AgO4I (space group I-42m), (100) surface, 13.0 Å film
functional: PBE+D3
ionization energy: 6.53 eV

Co2NiSi6 (space group P-3m1), (10-10) surface, 9.7 Å film
functional: DFT-LDA
surface energy: 2.25 J/m2

Nb₂CN (space group Imm2)
functional: DFT (PBE)
lattice constant a: 3.008 Å
lattice constant b: 5.737 Å
lattice constant c: 5.213 Å

BaSrHf2Pt4Bi4 (space group R3m)
functional: PET-MAD-S 1.6 (machine-learned potential)
shear modulus (Hill average): 29.96 GPa
Young's modulus (Hill average): 78.03 GPa
elastic constant C11: 125.3 GPa
elastic constant C12: 57.81 GPa
elastic constant C13: 40.59 GPa
elastic constant C33: 82.47 GPa

Ta₂NbCN₂(010) (space group Amm2), film 13.8 angstroms in thickness
functional: DFT-LDA
work function: 4.49 eV

CdHg2S3 (space group P3m1)
functional: AM05
theoretical band gap: 0.00 eV

Ga₂TeSe (space group P3m1)
functional: optB88-vdW
theoretical widest gap near the Fermi level: 0.284 eV
theoretical gap between filled and empty levels: 0.284 eV
measured: GaTe0.5Se0.5 (alloy, monoclinic, C2/m): band gap 1.8 eV (nanostructure, photoluminescence)

CoNi₂Al₃ (space group P-3m1)
functional: DFT (PBE)
density of states within about 0.4 eV of the Fermi level: 0.583 states/eV per atom

HfZrTi₂O₈ (space group I-4)
functional: DFT (PBE)
static permittivity: 30.2

C15 ScAl₂
functional: DFT (r2SCAN)
density of states within about 0.4 eV of the Fermi level: 0.499 states/eV per atom

CaIn₂ (space group Cmcm), Pb at the In position, biaxial ε_∥ = +1% on (10-10), 6.25% Pb
functional: DFT (PBEsol)
density of states within about 0.4 eV of the Fermi level: 0.232 states/eV per atom

GeSiCSn (space group R3m)
functional: DFT (PBE)
energy of formation: 0.37 eV/atom

Au₄In₃Sn (space group Pmm2), Ag at the Au position (next to 2 Au, 3 In and 4 Sn), x_Ag = 6.25%
functional: DFT (PBE)
density of states within about 0.4 eV of the Fermi level: 0.344 states/eV per atom

MgScAlO₄ (space group R3m), Zn at the Al position, 1-in-4 replacement
functional: DFT (r2SCAN)
remark: doubtful: it includes the strain energy of another functional's geometry
substitution energy: 5.89 eV

Ga5AlN6 (space group P31m), C substituting for N (site 1 of 3), 5.56% C
functional: DFT (PBE)
remark: doubtful: the moment doesn't fit the electron count, so bands are partly filled on this k-mesh
net spin moment of the cell: 0.847 μB
largest spin moment on one atom: 0.298 μB

WSiC₂ (space group R3m), N at the C position (4-fold site), 1-in-14 replacement
functional: vdW-DF-cx
density of states within about 0.4 eV of the Fermi level: 0.389 states/eV per atom

HfTiGe2Si2 (space group F222), (110) surface, 10.9 Å film
functional: DFT (PBEsol)
work function: 4.04 eV

B-tantalum pentoxide (space group C2/c), neutral Ta-site vacancy, 28 atoms per supercell
functional: DFT (PBEsol)
remark: doubtful
theoretical widest gap near the Fermi level: 1.582 eV
measured: undoped Ta2O5 (phase not stated): band gap 4.0 eV

orthorhombic silicon phosphide (space group Cmc2₁)
functional: rev-vdW-DF2
hole mass (harmonic mean over directions): 0.714 m_e

BaNiS2 (space group P4/nmm), (100) surface, 4.4 Å film
functional: DFT (PBEsol)
remark: doubtful: it includes the strain energy of another functional's geometry
surface energy: 0.68 J/m2

γ-germanium nitride (space group Fd-3m)
functional: DFT (r2SCAN)
volume: 10.0 Å³/atom

ZnAlGaSe₄ (space group I-4)
functional: DFT (PBEsol)
mean electron mass: 0.16 m_e

CoNiAl2 (space group P4/mmm), neutral Ni vacancy, 32-atom cell
functional: DFT (PBE)
density of states within about 0.4 eV of the Fermi level: 0.462 states/eV per atom
spin polarisation near the Fermi level: 12.94 %
net spin moment of the cell: 3.993 μB
largest spin moment on one atom: 0.557 μB

half-Heusler LiCdAs (space group F-43m)
functional: PET-OMAD-S (machine-learned potential)
bulk modulus: 48 GPa

zincblende tin carbide(110) (space group F-43m), 5.3-Å-thick slab passivated with hydrogen
functional: PBE0@PBE
theoretical smallest direct gap: 4.010 eV

Ge₄SnSiN₈ (space group P1)
functional: DFT (PBE)
volume: 11.9 Å³/atom

Cd₄S₃Se(010) (space group Cm), film 6.4 angstroms in thickness
functional: DFT (PBE)
surface energy: 0.32 J/m2

CsGaTe₂ (space group C2/c), neutral Te-site vacancy (site 5 of 5), 32 atoms per supercell
functional: DFT (PBEsol)
mean outward shift of the defect site's first shell of neighbours: -0.046 Å
largest shift of a host atom: 0.563 Å

Sr₂ZrTiO₆(100) (space group I4/m), film 8.5 angstroms in thickness
functional: DFT (PBEsol)
remark: doubtful: it includes the strain energy of another functional's geometry
surface energy: 1.25 J/m2

InGa₃Te₄ (space group P3m1)
functional: PBE+D3(BJ)
lattice constant a: 4.140 Å
lattice constant c: 16.75 Å

AlB₂P₃ (space group Cmc2₁)
functional: PBE+D3(BJ)
theoretical widest gap near the Fermi level: 1.111 eV
theoretical gap between filled and empty levels: 1.111 eV

GeAsSe, Ga at the Ge position (site 2 of 2) in a sheet, 1-in-8 replacement
functional: DFT-LDA
work function: 5.82 eV